Hf5ZrN6 in C2/m by DFT (PBEsol) → cell volume per atom 11.5 A^3/atom
CaCd$_2$Sb$_2$ in P$\bar{3}$m1, no. 164 by r2SCAN+rVV10 → cell volume per atom 28.4 A^3/atom [experimental value: volume = 28.44 Å³/atom (diffraction)]
PdSc$_7$Hf$_{16}$N$_{16}$ in Fmmm, no. 69, no spin by DFT (r2SCAN) → cell volume per atom 14.0 A^3/atom
beta-NiZn in Pm-3m by r2SCAN+rVV10 → cell volume per atom 11.4 A^3/atom [experimental value: volume = 12.30 Å³/atom (diffraction)]
Pb$_{11}$ZnSn$_4$Te$_{16}$ in Cm, no. 8 by HSEsol → cell volume per atom 32.9 A^3/atom
Fe$_{31}$Pd$_{32}$Sb in I4/mmm, no. 139 by DFT (r2SCAN) → cell volume per atom 13.8 A^3/atom
Tm$_3$UPt$_{12}$ in P4/mmm, no. 123 by DFT (r2SCAN) → cell volume per atom 16.9 A^3/atom
tetragonal HoFe2Ge2 in I4/mmm by DFT (r2SCAN) → cell volume per atom 16.5 A^3/atom
ZrNb$_2$N in P4/nmm, no. 129 by DFT (r2SCAN) → cell volume per atom 15.4 A^3/atom
Ni$_8$Rh$_{15}$ZrO$_{32}$ in P1, no. 1 by r2SCAN+U → cell volume per atom 11.1 A^3/atom
PbSe$_3$ in P2$_1$/m, no. 11 by r2SCAN+rVV10 → cell volume per atom 29.5 A^3/atom
LaPtAl$_4$ in Cmcm, no. 63 by DFT (r2SCAN) → cell volume per atom 19.6 A^3/atom
PtZnGa in P4$_2$/mmc, no. 131 by DFT (r2SCAN) → cell volume per atom 17.2 A^3/atom
Ag$_8$Ga$_7$AlSe$_8$S$_8$ in P1, no. 1 by r2SCANh → cell volume per atom 23.0 A^3/atom
Ag$_{16}$BiGa$_7$B$_8$S$_{32}$ in P1, no. 1, no spin by r2SCANh → cell volume per atom 19.0 A^3/atom
cubic perovskite CsSnBr$_3$ by r2SCAN+rVV10 → cell volume per atom 38.5 A^3/atom
ScMg$_5$Ga$_2$ in Immm, no. 71 by r2SCAN+rVV10 → cell volume per atom 21.0 A^3/atom
Sc2C in P-3m1 by DFT (r2SCAN) → cell volume per atom 18.1 A^3/atom
NdTa2N4 in Cmcm by DFT (r2SCAN) → cell volume per atom 12.2 A^3/atom
Na$_4$Mn$_2$Si$_3$O$_{10}$ in C2/c, no. 15 by r2SCAN+U → cell volume per atom 12.7 A^3/atom
SbB$_{31}$N$_{32}$ in Imm2, no. 44 by HSE06+D3 → cell volume per atom 9.2 A^3/atom
kesterite Cu$_2$MgSnSe$_4$ by DFT (r2SCAN) → cell volume per atom 24.0 A^3/atom
Ba$_3$As$_2$O$_6$ in R$\bar{3}$m, no. 166, no spin by DFT (r2SCAN) → cell volume per atom 18.2 A^3/atom
strontianite (SrCO3) in Pnma by r2SCAN+rVV10 → cell volume per atom 12.7 A^3/atom [experimental value: volume = 12.76 Å³/atom (diffraction)]
Bi2AsS2 in P-1 by rev-vdW-DF2 → cell volume per atom 28.0 A^3/atom
Nb$_5$Se$_2$ in I4/mmm, no. 139 by r2SCAN+D4 → cell volume per atom 19.0 A^3/atom
Si$_{64}$C in Cmm2, no. 35, no spin by DFT (r2SCAN) → cell volume per atom 20.0 A^3/atom
Sn$_7$TaO$_{16}$ in C2, no. 5 by r2SCANh → cell volume per atom 11.9 A^3/atom
TbNiGe$_2$ in Cmcm, no. 63 by revTPSS → cell volume per atom 17.3 A^3/atom [experimental value: volume = 17.06 Å³/atom (diffraction)]
NaOCN in R3m, no. 160 by r2SCAN+rVV10 → cell volume per atom 13.6 A^3/atom [experimental value: volume = 13.93 Å³/atom (diffraction)]
Sr$_{24}$TaW$_7$O$_{48}$ in P$\bar{1}$, no. 2 by r2SCANh → cell volume per atom 14.3 A^3/atom
Pd3Pt4Zn in C2/m by DFT (r2SCAN) → cell volume per atom 14.9 A^3/atom